Computed values

When Pb4S3Se (space group Cmmm) (biaxial ε_∥ = +1.5%, (001) plane) is calculated with PBE (remark: without LO-TO splitting), the top zone-centre optical mode is 208 cm-1.

We ran PBE on Pb3SiGe4 (space group P3m1) and found that its atomic volume is 28.6 Å³ per atom.

When TlAl2CP (space group P4mm) is calculated with rev-vdW-DF2, the ΔH_f is 0.05 eV/atom.

We ran PET-OMat-S+D3(BJ) (machine-learned potential) on Li4Cl3Br (space group C2/m) (biaxial ε_∥ = -2.4%, (010) plane) and found that its atomic volume is 16.2 Å³ per atom.

When a 2D sheet of TiSSe is calculated with PBEsol, the WF is 5.53 eV.

We ran SevenNet-l3i5 (machine-learned potential) on Ru2CoNiSi8 (space group R3m) and found that its wavenumber of the lowest-lying optical phonon at the Brillouin zone centre (negative if imaginary) is 71.73 cm-1.

We ran PBE+D3(BJ) on Cd2SeTe (space group R3m) and found that its wavenumber of the lowest-lying optical phonon at the Brillouin zone centre (negative if imaginary) is 26.95 cm-1.

We ran PBE on SiO2 (space group P212121) (+1.5% biaxial strain in the (100) plane) and found that its strain energy E_s is 1.105 meV/atom and its ⟨σ_∥⟩ (tension positive) is 0.860 GPa.

When Fe5Co3Pt2 (space group P4/mmm) (biaxial ε_∥ = -1%, (001) plane) is calculated with LDA, the DOS near E_F (about ±0.2 eV) is 0.919 states/eV per atom, the degree of spin polarisation around E_F is -49.56 % and the highest spin moment of any atom is 2.719 μ_B.

When LaRh2Ge2 (space group I4/mmm) is calculated with r2SCAN, the DOS near E_F (about ±0.2 eV) is 0.486 states/eV per atom.

We ran r2SCAN on B3 zinc monoxide (biaxial ε_∥ = +3%, (111) plane) and found that its computed VBM–CBM gap is 1.02 eV. Experimentally, unstrained ZnO (zinc blende, F-43m) has a band gap of 3.27 eV.

We ran RPBE on a 2D sheet of Re2SeS3 and found that its DOS near E_F (about ±0.2 eV) is 0.302 states/eV per atom.

We ran r2SCAN on W2MoGeSi5 (space group Cm) (biaxial ε_∥ = +3%, (100) plane) and found that its atomic volume is 14.4 Å³ per atom.

When SnPbSi2O8 (space group Pmmm) is calculated with MACE-MPA-0 (machine-learned potential), the wavenumber of the lowest-lying optical phonon at the Brillouin zone centre (negative if imaginary) is 91.08 cm-1.

When cubic calcium manganese oxide (external pressure of 2.5 GPa) is calculated with PET-OMat-S (machine-learned potential), the polycrystalline shear modulus in the Voigt-Reuss-Hill approximation is 99.60 GPa, the Hill-averaged Young's modulus is 245.0 GPa, the polycrystalline Poisson's ratio ν (Hill average) is 0.230, the v_L (polycrystal) is 8.021 km/s, the polycrystalline transverse sound velocity is 4.751 km/s and the θ_D from the mean sound velocity is 709.6 K. Measurements on CaMnO3 (orthorhombic distorted perovskite, Pnma) at ambient pressure find a Debye temperature of 490 K (ceramic, calorimetric, from T^3 term, 3-10 K, thermal-relaxation calorimetry).

When face-centered cubic elemental rhodium (external pressure of 6 GPa) is calculated with GFN1-xTB (tight binding), the atomic volume is 13.8 Å³ per atom. Measurements on Rh (Fm-3m) at ambient pressure find a volume of 13.75 Å³/atom (diffraction).